[DFT (PBEsol)] Pb2TiTaO6 (P4/mmm): volume = 12.7 Å³/atom
[r2SCAN meta-GGA] Nb2MoReTe8 (P3m1): net magnetic moment = 0.17 μB/atom
[r²SCAN+rVV10] ZnPd3 (P63/mmc): density of states within about 0.2 eV of the Fermi level = 0.959 states/eV per atom
[MS-B86bl] FeIr2Co (Pmmn), -1% biaxial strain in the (001) plane: net magnetic moment = 0.84 μB/atom
[r²SCAN+rVV10] Pb2Sc2O5 (P4/mmm): mean electron effective mass = 0.27 m_e
[DFT-LDA] C3S8 (P-1) (remark: doubtful: it includes the strain energy of another functional's geometry): formation energy = 0.17 eV/atom
[HSE06+D3] LaFCl2 (R3m), +1% strain applied along the [1-100] axis: volume = 24.6 Å³/atom
[rev-vdW-DF2] Zr3SSe5 (Cm): formation energy = -1.42 eV/atom
[DD-r²SCANH] SrCaY4O8 (F-43m): computed band gap = 6.71 eV
[DFT (PBEsol)] Cs3PSeS2 (Cc): volume = 34.1 Å³/atom
[rVV10] C2H6Hg2O6Te2 (C2/c), at a pressure of 6 GPa: volume = 10.6 Å³/atom
[rev-vdW-DF2] FeAl (Pm-3m), +1.6% biaxial strain in the (111) plane: density of states within about 0.2 eV of the Fermi level = 1.171 states/eV per atom, mean Fermi velocity = 2.996 10⁵ m/s, spin polarisation near the Fermi level = -72.45 %, largest spin moment on one atom = 0.680 μB, energy relative to the unstrained cell = 7.496 meV/atom, mean in-plane stress, positive in tension = 6.265 GPa; vs observed: unstrained FeAl (Pm-3m): ordered moment = 0 μB (for Fe)
[PET-OMat-S (machine-learned potential)] TiAl7 (Fm-3m), +2% (001) biaxial strain, out-of-plane dimension fixed: energy relative to the unstrained cell = 8.049 meV/atom, mean in-plane stress, positive in tension = 3.614 GPa
[r2SCAN meta-GGA] Zr2PtPd3Si4 (P-4m2): volume = 16.0 Å³/atom
[WC] Pt3AgIn2 (P4/mmm) (remark: doubtful): reflectance at 589 nm = 54.79 %, refractive index at 589 nm = 2.621, extinction coefficient at 589 nm = 3.175
[PET-OMat-S (machine-learned potential)] Mg4Pt3Zn (P4/mmm): bulk modulus = 102 GPa
[HSE06 hybrid DFT] cubic inverse perovskite Ca3GeO, at a pressure of 3 GPa: onset of strong absorption (10 per μm) = 1.446 eV, reflectance at 589 nm = 31.82 %, refractive index at 589 nm = 3.223, extinction coefficient at 589 nm = 1.037, refractive index at 193 nm = 0.951, extinction coefficient at 193 nm = 1.593
[DFT (PBEsol)] Ni2AgIn4 (R-3m): elastic constant C33 = 126.6 GPa, elastic constant C44 = 39.96 GPa, Poisson's ratio (Hill average) = 0.353, longitudinal speed of sound in a polycrystal = 3.847 km/s, transverse speed of sound in a polycrystal = 1.831 km/s, elastic Debye temperature = 228.0 K
[DFT (PBEsol)] IrNi4CuAl4 (Cm), (100) in-plane biaxial strain of +3%: volume = 12.2 Å³/atom
[r2SCAN meta-GGA] YNi2O6 (P-31m): formation energy = -1.62 eV/atom
[DFT (PBEsol)] V2PdPtGe2 (Pmc21) (remark: not the ground state): density = 10.48 g/cm³, mean distance to the nearest neighbour = 2.465 Å, lattice constant a = 3.904 Å, lattice constant b = 7.405 Å, lattice constant c = 6.014 Å, mean distance from the V site to its 15 nearest neighbours = 2.924 Å
[HSE06 hybrid DFT] AgTlMnTe2 (F222), at a pressure of 1 GPa: computed band gap = 1.46 eV
[HSE06 hybrid DFT] LaPt4Ag (F-43m): volume = 18.5 Å³/atom
[DFT (PBEsol)] Lu3Bi3Al2N (Fmm2) (remark: doubtful: a label or description may not fit the structure that was computed): mean distance from the Bi site to its first shell of neighbours = 3.157 Å